DFT results

| Crystal | Symmetry | System | observed | Functional | Result |
|---|---|---|---|---|---|
| fcc palladium | - | at a pressure of 20 GPa | Pd (Fm-3m) at ambient pressure: volume = 14.75 Å³/atom (diffraction) | EAM (force field) | atomic volume 13.5 A^3/atom |
| Sn$_{2}$Ni | P$\bar{3}$m1 | - | - | GGA-PBEsol | Debye temperature from elastic constants 221.2 K |